{"compound": "NaLiMn2Cl6", "space_group": "Pmn21", "method": "r2SCAN", "site magnetic moment (max.) [μB]": 4.40, "magnetization [T]": 0.00, "energy change from FM to the most stable non-FM ordering [meV per magnetic atom]": -32}
{"compound": "cubic TiH", "space_group": "Fm-3m", "method": "r2SCAN", "remark": "the magnetic order is undecided", "site magnetic moment (max.) [μB]": 0.75, "magnetization [T]": 0.00, "magnitude of the spin polarization at the Fermi level [%]": 0.0, "energy change from FM to the most stable non-FM ordering [meV per magnetic atom]": -2}
{"compound": "Al2CrF9", "space_group": "P-3m1", "method": "r2SCAN+U", "site magnetic moment (max.) [μB]": 2.40, "magnetization [T]": 0.00, "energy change from FM to the most stable non-FM ordering [meV per magnetic atom]": -1}
{"compound": "tetragonal Cu2Nb7Ti5", "space_group": "P4mm", "method": "r2SCAN", "remark": "the magnetic order is undecided", "site magnetic moment (max.) [μB]": 0.43, "magnetization [T]": 0.11, "magnitude of the spin polarization at the Fermi level [%]": 6, "energy change from FM to the most stable non-FM ordering [meV per magnetic atom]": 0.0}
{"compound": "Na2Mn3S4", "space_group": "Cm", "method": "r2SCAN+rVV10", "site magnetic moment (max.) [μB]": 4.00, "magnetization [T]": 0.31}
{"compound": "monoclinic VFeF4", "space_group": "P21/c", "method": "r2SCAN+U", "site magnetic moment (max.) [μB]": 3.46, "magnetization [T]": 0.00, "energy change from FM to the most stable non-FM ordering [meV per magnetic atom]": -14}
{"compound": "orthorhombic V3O2F4", "space_group": "Pbcn", "method": "r2SCAN+rVV10", "site magnetic moment (max.) [μB]": 1.77, "magnetization [T]": 0.82, "energy change from FM to the most stable non-FM ordering [meV per magnetic atom]": 2}
{"compound": "rhombohedral WOsLiO6", "space_group": "R3", "method": "r2SCAN", "site magnetic moment (max.) [μB]": 1.07, "magnetization [T]": 0.00, "magnitude of the spin polarization at the Fermi level [%]": 0.0, "energy change from FM to the most stable non-FM ordering [meV per magnetic atom]": -157}
{"compound": "RbEu2F5", "space_group": "I4/mcm", "method": "PBE", "site magnetic moment (max.) [μB]": 6.68, "magnetization [T]": 1.05, "magnitude of the spin polarization at the Fermi level [%]": 96, "energy change from FM to the most stable non-FM ordering [meV per magnetic atom]": 0.0}
{"compound": "rhombohedral MnPbO3", "space_group": "R-3", "method": "r2SCAN+U", "site magnetic moment (max.) [μB]": 2.60, "magnetization [T]": 0.00, "energy change from FM to the most stable non-FM ordering [meV per magnetic atom]": -2}
{"compound": "monoclinic WMnNdO6", "space_group": "P21", "method": "r2SCAN+U", "remark": "4f moments left out", "site magnetic moment (max.) [μB]": 3.32, "magnetization [T]": 0.00, "energy change from FM to the most stable non-FM ordering [meV per magnetic atom]": -3}
{"compound": "CsCoFeO4", "space_group": "I-4", "method": "r2SCAN", "site magnetic moment (max.) [μB]": 3.23, "magnetization [T]": 0.00, "energy change from FM to the most stable non-FM ordering [meV per magnetic atom]": -684}
{"compound": "monoclinic Fe2O3", "space_group": "C2/m", "expt.": "Fe2O3 (R-3c): ordered moment = 4.22 μB (powder, for Fe, neutron diffraction); Fe2O3 (spinel, Fd-3m): saturation magnetisation = 0.524 T (cation-deficient spinel, varies with heat treatment and atmosphere)", "method": "PBE", "site magnetic moment (max.) [μB]": 3.34, "magnetization [T]": 0.00, "energy change from FM to the most stable non-FM ordering [meV per magnetic atom]": -357}
{"compound": "C14 Os2Yb", "method": "r2SCAN", "site magnetic moment (max.) [μB]": 0.35, "magnetization [T]": 0.09, "magnitude of the spin polarization at the Fermi level [%]": 34, "energy change from FM to the most stable non-FM ordering [meV per magnetic atom]": 1}
{"compound": "hexagonal Nb2Cs3Cl9", "space_group": "P63/mmc", "method": "r2SCAN+rVV10", "remark": "the magnetic order is undecided", "site magnetic moment (max.) [μB]": 0.55}
{"compound": "rhombohedral Co17Sr2", "space_group": "R-3m", "method": "PBE", "site magnetic moment (max.) [μB]": 1.78, "magnetization [T]": 1.26, "magnitude of the spin polarization at the Fermi level [%]": 70, "energy change from FM to the most stable non-FM ordering [meV per magnetic atom]": 272}
{"compound": "triclinic NbCoLi3O5", "space_group": "P1", "method": "r2SCAN+U", "site magnetic moment (max.) [μB]": 2.58, "magnetization [T]": 0.00, "energy change from FM to the most stable non-FM ordering [meV per magnetic atom]": -26}
{"compound": "cubic AlGd2Li", "space_group": "Fm-3m", "method": "r2SCAN", "site magnetic moment (max.) [μB]": 7.37, "magnetization [T]": 0.00, "magnitude of the spin polarization at the Fermi level [%]": 0.0, "energy change from FM to the most stable non-FM ordering [meV per magnetic atom]": -25}
{"compound": "cubic TiRbF3", "space_group": "Pm-3m", "method": "r2SCAN", "site magnetic moment (max.) [μB]": 1.38, "magnetization [T]": 0.00}
{"compound": "tetragonal MnLa2O4", "space_group": "I4/mmm", "method": "r2SCAN+U", "remark": "the magnetic order is undecided", "site magnetic moment (max.) [μB]": 3.86, "magnetization [T]": 0.00, "magnitude of the spin polarization at the Fermi level [%]": 0.0, "energy change from FM to the most stable non-FM ordering [meV per magnetic atom]": -1}
{"compound": "rhombohedral Mn2HgCs3Cl9", "space_group": "R-3m", "method": "r2SCAN+U+rVV10", "site magnetic moment (max.) [μB]": 4.47, "magnetization [T]": 0.00, "energy change from FM to the most stable non-FM ordering [meV per magnetic atom]": -20}
{"compound": "KMnF3", "space_group": "I4/mcm", "expt.": "KMnF3 (Pnma): ordered moment = 4.8 μB (for Mn, 10 K, neutron powder diffraction)", "method": "r2SCAN+U", "site magnetic moment (max.) [μB]": 4.24, "magnetization [T]": 0.00, "energy change from FM to the most stable non-FM ordering [meV per magnetic atom]": -30}
{"compound": "rhombohedral Fe2BO6C", "space_group": "R32", "method": "r2SCAN", "site magnetic moment (max.) [μB]": 3.66, "magnetization [T]": 0.00}
{"compound": "monoclinic CrMnAgO5", "space_group": "C2/c", "method": "r2SCAN+rVV10", "site magnetic moment (max.) [μB]": 3.01, "magnetization [T]": 0.50, "magnitude of the spin polarization at the Fermi level [%]": 100, "energy change from FM to the most stable non-FM ordering [meV per magnetic atom]": 36}